With PBE, we obtain for RbMnBr2Cl2 [No. 148] a largest atomic magnetic moment of 3.50 μB, a saturation magnetization of 0.24 T and an energy advantage of parallel spin alignment over the best alternative arrangement of 17 meV per magnetic atom. With r²SCAN+rVV10, we obtain for ScHf2TiTe2 [No. 12] a crystal density of 8.26 g/cm^3, a decomposition energy (negative if stable) of 79 meV atom⁻¹, a cohesion energy of 5.27 eV per atom and a DOS(EF) of 0.76 per eV per atom. Calculations on Bi3Se4Br [No. 12] with r²SCAN+rVV10 yield a crystal density of 7.37 g/cm^3, a decomposition energy (negative if stable) of 4 meV atom⁻¹ and a cohesion energy of 3.00 eV per atom. Calculations on ScFe2Si2 [No. 57] (species: O2 SiO2) with r2SCAN yield an exothermicity of the O2 uptake reaction of 10.55 eV per molecule, a first-step gravimetric O2 capacity of 11.3 %, an energy given off on taking up solid SiO2 of 1.78 eV per formula unit of SiO₂ and a first-step gravimetric SiO2 capacity of 21.2 %. Calculations on Mg4Ni2PtO8 [No. 47] with r²SCAN+U yield a formation energy from the elements of -2.08 eV per atom. With PBEsol, we obtain for Rb3Sc2CrO6 [C2/m] a theoretical bandgap of 1.37 eV. Calculations on CsBePO4 [No. 62] with r²SCAN0 yield a formation energy from the elements of -2.75 eV per atom. With r²SCAN+U, we obtain for MnInO3 [No. 146] a crystal density of 6.30 g/cm^3 and a decomposition energy (negative if stable) of 85 meV atom⁻¹. With r2SCAN, we obtain for Rb17Gd5O16 [P21/m] a volume per atom of 24.6 A^3/atom. Calculations on KMg2PCl2 [No. 164] with r²SCAN+rVV10 yield a crystal density of 2.04 g/cm^3, a decomposition energy (negative if stable) of 66 meV atom⁻¹ and a cohesion energy of 3.40 eV per atom. Calculations on FeMoCl6 [R3] (transition: Curie) with r²SCAN+U linear response, Monte Carlo yield a TC from linear-response Jij of 310 K. With PBE, we obtain for ZrNiAl-type DyPdAl (remark: 4f moments left out) a total magnetic moment per atom of 0.00 μB per atom. With r2SCAN, we obtain for MgF2·5H2O [No. 15] an optical dielectric constant calculated with r2SCAN of 2.13. Calculations on KDyO2 [No. 166] with HSE06 yield a volume per atom of 16.1 A^3/atom. Calculations on RbPdAuCl4 [No. 14] with r2SCAN yield a volume per atom of 27.9 A^3/atom. With r2SCAN, we obtain for VMnBe4 [No. 164] a volume per atom of 9.6 A^3/atom. With r2SCAN, we obtain for MnCoGe [F-43m] a largest atomic magnetic moment of 3.39 μB, a saturation magnetization of 0.00 T, an unsigned degree of spin polarisation at EF of 0.0 % and an energy advantage of parallel spin alignment over the best alternative arrangement of -155 meV per magnetic atom. In experiments on MnCoGe (hexagonal Ni2In-type, P63/mmc), the ordered moment is 2.4 μB (for Mn, NMR). In experiments on MnCoGe (orthorhombic TiNiSi-type, Pnma), the saturation moment per atom is 1.287 μB (literature measurement). With HSE06, we obtain for LaTiO2N [No. 24] a total magnetic moment per atom of 0.00 μB per atom. Calculations on NiPdGe [P4/nmm] with r2SCAN yield a crystal density of 9.75 g/cm^3, a decomposition energy (negative if stable) of -45 meV atom⁻¹, a cohesion energy of 4.65 eV per atom and a DOS(EF) of 0.15 per eV per atom. Experimentally, it has a density of 9.74 g/cm³ (PbFCl type, X-ray density, X-ray diffraction). With r²SCAN+U, we obtain for Fe4SiO5(PO4)F [No. 9] a total magnetic moment per atom of 0.00 μB per atom. Calculations on SnTe2S6 [P-3] (no spin) with PBE yield a theoretical bandgap of 1.38 eV. Calculations on BaLuF5 [C2/c] with r2SCAN yield a volume per atom of 20.7 A^3/atom. Calculations on TlRaLaCuO5 [P21] with r2SCAN yield a total magnetic moment per atom of 0.00 μB per atom. With PBE0, we obtain for PbCd2F6 [No. 71] a formation energy from the elements of -2.34 eV per atom. With r²SCAN+rVV10, we obtain for CsTlSe2 [No. 140] a formation energy from the elements of -0.83 eV per atom. Calculations on cinnabar-type HgSe with HSE06 yield a theoretical min. direct gap of 1.33 eV. As measured, HgSe (F-43m) has a band gap of 0.0 eV (zero-gap material). Calculations on Ba3CaP2Cl2 [No. 8] with G0W0 with the Bethe-Salpeter equation (from r²SCAN) yield a theoretical Eg^opt (G0W0+BSE) of 2.05 eV, a lowest direct exciton energy (G0W0+BSE) of 2.11 eV and a theoretical binding energy of the exciton associated with the optical gap of 0.32 eV. With r2SCAN, we obtain for MgRu2Sb [No. 225] a crystal density of 9.47 g/cm^3, a cohesion energy of 4.45 eV per atom and a DOS(EF) of 0.345 per eV per atom. With HSE06, we obtain for AgBr [Pm-3m] a theoretical bandgap of 0.43 eV. Experiment gives AgBr (Fm-3m) a band gap of 2.71 eV (indirect). With r²SCAN+rVV10, we obtain for Mn2Al2O5(OH)3 [Pm] a formation energy from the elements of -2.21 eV per atom. With r2SCAN, we obtain for VTc2Ga [No. 225] a bulk modulus B0 of 250 GPa. With r²SCAN+rVV10, we obtain for Tl2HgSe4 [No. 36] a bulk modulus B0 of 31 GPa.